{"formula": "V2Mo2Al3", "sg": "#166", "xc": "SCAN+rVV10", "remark": "doubtful: it includes the strain energy of another functional's geometry", "enthalpy of formation [eV atom⁻¹]": -0.25}
{"formula": "hexagonal lanthanum(III) oxide", "xc": "DFT (PBEsol)", "enthalpy of formation [eV atom⁻¹]": -3.46, "measured": "formation enthalpy -1793 kJ/mol, or -3.717 eV/atom (298 K, combustion calorimetry)"}
{"formula": "ordered Mg0.5Cd0.5S0.5Se0.5", "sg": "#31", "xc": "rev-vdW-DF2", "remark": "doubtful: it includes the strain energy of another functional's geometry", "enthalpy of formation [eV atom⁻¹]": -1.01}
{"formula": "ordered TaW0.5Mo1.5N2", "sg": "#99", "xc": "r2SCAN meta-GGA", "enthalpy of formation [eV atom⁻¹]": -0.67}
{"formula": "PtNiCu3", "sg": "Imm2", "xc": "HSE06 hybrid DFT", "remark": "doubtful: it includes the strain energy of another functional's geometry", "enthalpy of formation [eV atom⁻¹]": -0.01}
{"formula": "BaScAgS2Se", "sg": "Cmcm", "xc": "r2SCAN+rVV10", "enthalpy of formation [eV atom⁻¹]": -1.76}
{"formula": "Sr2Ca2S3O", "sg": "#44", "xc": "HSE06 hybrid DFT", "enthalpy of formation [eV atom⁻¹]": -2.32}
{"formula": "Sr3GaSb3", "sg": "#14", "xc": "DFT (PBEsol)", "enthalpy of formation [eV atom⁻¹]": -0.89}